Computed values

| Compound | Space group | Case | experimental value | Functional | Remark | Highest zone-center phonon frequency [cm-1] |
|---|---|---|---|---|---|---|
| CdO6Si2Zn | R3, No. 146 | - | - | SevenNet-l3i5 (machine-learned potential) | without LO-TO splitting | 746 |
| CuPt-ordered GaInSb2 | - | - | - | r2SCAN | without LO-TO splitting | 208 |
| TiVSi2 | R-3m | - | - | PBEsol | without LO-TO splitting | 432 |
| N4TaTi2W | P3m1, No. 156 | - | - | MACE-MPA-0 (machine-learned potential) | without LO-TO splitting | 521 |
| praseodymium hexaboride | Pm-3m, No. 221 | - | - | PBEsol | not the ground state; without LO-TO splitting | 1323 |
| Co3Ni5Sn4Ti4 | P-43m, No. 215 | - | - | SevenNet-0 (machine-learned potential) | without LO-TO splitting | 212 |
| Cl2CsTl | P-3m1, No. 164 | - | - | PBE | without LO-TO splitting | 140 |
| Cu3Sn | P63/mmc, No. 194 | +1.5% [1-100] uniaxial strain | - | MACE-MPA-0 (machine-learned potential) | without LO-TO splitting | 195 |
| hexagonal cadmium selenide | - | -1.5% [0001] uniaxial strain | - | optB88-vdW | without LO-TO splitting | 185 |
| Ga2MgSb2 | R-3m, No. 166 | - | - | WC | without LO-TO splitting | 251 |
| MoS4W | P-6m2, No. 187 | -2% [11-20] uniaxial strain | - | GFN1-xTB (tight binding) | doubtful: it relaxed to a cell whose proportions differ from the given one's by over 8%; without LO-TO splitting | 450 |
| Si11Sn | P-4m2, No. 115 | +3% biaxial strain parallel to (001) | - | GFN1-xTB (tight binding) | without LO-TO splitting | 434 |
| HgMgSeTe | R3m, No. 160 | under +6.75% shear between [11-20] and [0001] | - | CHGNet 0.3.0+D3(BJ) (machine-learned potential) | doubtful: it relaxed to a cell whose proportions differ from the given one's by over 8%; without LO-TO splitting | 238 |
| PbSeTe2Zn2 | Cm, No. 8 | - | - | SevenNet-0 (machine-learned potential) | without LO-TO splitting | 176 |
| gamma-CuTi | - | at 8 GPa | - | PET-OMAD-S (machine-learned potential) | without LO-TO splitting | 327 |
| Br3ClLi4 | Pm-3m, No. 221 | - | - | PBEsol | without LO-TO splitting | 236 |
| Ruddlesden-Popper strontium orthotitanate | - | - | highest zone-centre phonon 578 cm⁻¹ (powder, Raman) | optB88-vdW | without LO-TO splitting | 549 |
| hcp Li | P63/mmc | +3.6% biaxial strain in the (11-20) plane | - | PBEsol | without LO-TO splitting | 288 |
| Li2InSn | Fm-3m | on the lattice of Li2InPb | - | PBEsol | without LO-TO splitting | 275 |
| AlC2Nb4Ru | P-3m1, No. 164 | - | - | PET-OMAD-S (machine-learned potential) | without LO-TO splitting | 664 |
| zinc metasilicate | C2/m, No. 12 | - | - | PBE | without LO-TO splitting | 879 |
| cubic perovskite cadmium zirconate | - | - | - | MACE-MPA-0 (machine-learned potential) | without LO-TO splitting | 595 |
| NaCl-type cesium fluoride | - | - | CsF (Fm-3m): highest zone-centre phonon 127 cm⁻¹ (film, far-infrared transmission) | WC | without LO-TO splitting | 112 |
| GeSn4S2Te3 | I4mm | - | - | PET-MAD-S 1.6 (machine-learned potential) | without LO-TO splitting | 228 |
| K3BaSe2I | P4/mmm | - | - | PBEsol | without LO-TO splitting | 158 |
| BaClPSr | P4/mmm, No. 123 | - | - | PET-OMat-S (machine-learned potential) | without LO-TO splitting | 182 |
| HfO8Zr3 | Pmm2, No. 25 | +1% biaxial strain parallel to (010) | - | PBE | without LO-TO splitting | 679 |
| Al5As2Sb3 | I-4m2 | +1.5% biaxial strain in the (001) plane | - | PBE+D3(BJ) | without LO-TO splitting | 352 |
| hexagonal mercuric oxide | - | +0.75% [1-100] uniaxial strain | - | r2SCAN+D3(BJ)-ATM | without LO-TO splitting | 594 |
| Co2Cu3Ni | P-3m1, No. 164 | - | - | EAM (force field) | without LO-TO splitting | 306 |
| tin monoxide | - | 2D sheet, under an in-plane biaxial strain of +1.6% | - | MACE-MPA-0 (machine-learned potential) | without LO-TO splitting | 411 |
| GeSn | P63mc, No. 186 | - | - | PET-OMat-S (machine-learned potential) | without LO-TO splitting | 220 |